HfIr2In in I4/mmm by PET-OMAD-S (machine-learned potential) -> bulk elastic modulus 211 GPa
Cs2K2BeBi2 in R-3m by PET-MAD-S 1.6 (machine-learned potential) -> lowest optical-branch frequency at the BZ center (negative for an imaginary mode) 16.66 1/cm, lattice thermal conductivity at 300 K, averaged over x, y and z 0.318 W/m-K, in-plane (⊥ c) lattice thermal conductivity at 300 K 0.319 W/m-K, phonon thermal conductivity along the c-axis at 300 K 0.315 W/m-K, mean κ_lat of the monoisotopic crystal at T = 300 K 0.318 W/m-K
CoSnSb in F-43m by BLYP -> calculated VBM–CBM gap 0.00 eV
Ag2Au3Zn in P4/mmm by PET-OMat-S (machine-learned potential) -> G_VRH 21.27 GPa, polycrystalline Young's modulus (Hill) 59.96 GPa, C11 129.8 GPa, C12 96.65 GPa, C13 105.1 GPa, C33 121.3 GPa
Ti5Cu in Cmmm by HSE06 -> bulk elastic modulus 121 GPa
ZnSc2Hf in P4/mmm, on the lattice of MgSc2Hf by HSE06 -> calculated VBM–CBM gap 0.00 eV
Ta2ZrN3 in P-62c by PBEsol (remark: without LO-TO splitting) -> highest Γ-point phonon frequency 689 1/cm
PtTe2 in P-3m1, +1.5% shear strain between [1-100] and [11-20] by HSEsol -> calculated VBM–CBM gap 0.00 eV [experiment: PtTe2 (1T monolayer, P-3m1): band gap 0.51 eV (monolayer, film, scanning tunneling spectroscopy)]
SrFeCoP2 in I-4m2 by MACE-MPA-0 (machine-learned potential) -> G_VRH 45.91 GPa, polycrystalline Young's modulus (Hill) 118.2 GPa, C11 196.2 GPa, C12 53.43 GPa, C13 64.62 GPa, C33 105.7 GPa
SnS2 in R-3m, +4.5% uniaxial strain along [1-100] by optB88-vdW -> calculated E_g (direct) 1.385 eV [experiment: unstrained SnS2 (CdI2 type (C6), P-3m1): smallest direct gap 2.88 eV (direct transition, optical absorption)]
Nb2AuB2 in Cmmm by PET-OMAD-S (machine-learned potential) -> lowest optical-branch frequency at the BZ center (negative for an imaginary mode) 92.79 1/cm
Cd3PbSn2Se4Te2 in C2 by PET-OMat-S (machine-learned potential) -> formation energy from the elements -0.41 eV/atom
TaTi2Mo9 in Immm by PBEsol -> bulk elastic modulus 246 GPa
Rh2Co3Ni in C2/m, -1% uniaxial strain along [001] by r2SCAN -> lattice parameter a 8.447 angstrom, unit-cell parameter b 2.613 angstrom, lattice parameter c 7.143 angstrom, density 10.20 g/cm3, ⟨d_NN⟩ 2.516 angstrom, minimum first-shell distance around Rh 2.521 angstrom
LiScSn2O6 in R3, +2.4% uniaxial strain along [0001] by PET-OMat-S (machine-learned potential) -> strain energy per atom 3.725 meV per atom, uniaxial stress (tension positive) 4.163 GPa
ordered In0.2Al0.8P0.2As0.8 in R3m by SevenNet-l3i5 (machine-learned potential) -> G_VRH 29.84 GPa, polycrystalline Young's modulus (Hill) 77.25 GPa, C11 108.1 GPa, C12 42.05 GPa, C13 36.79 GPa, C33 116.5 GPa
TaTi3Ge2 in I4mm by optB88-vdW -> average volume per atom 16.4 Å³ per atom
VNb2CN2 in Amm2 by LAK -> DOS within ~0.2 eV of E_F 0.497 states/eV per atom
M-type LuTaO4 by r²SCAN+D3(BJ)-ATM (remark: doubtful: it includes the strain energy of another functional's geometry) -> formation energy from the elements -3.55 eV/atom
CrB-type YGe in Cmcm, +1.2% shear strain between [010] and [100] by SevenNet-0 (machine-learned potential) -> lowest optical-branch frequency at the BZ center (negative for an imaginary mode) 72.57 1/cm
ordered Cd0.8Zn0.2Te in R3m by MACE-MPA-0+D3(BJ) (machine-learned potential) -> average volume per atom 33.8 Å³ per atom
LaAuZn2Ga in Imm2 by HSE06 -> calculated VBM–CBM gap 0.00 eV
inverse Heusler Mn2RuSn in F-43m by r²SCAN+rVV10 -> average volume per atom 15.5 Å³ per atom
K3In2Cl5 in I4/mmm by HSE06 -> calculated E_g (direct) 2.646 eV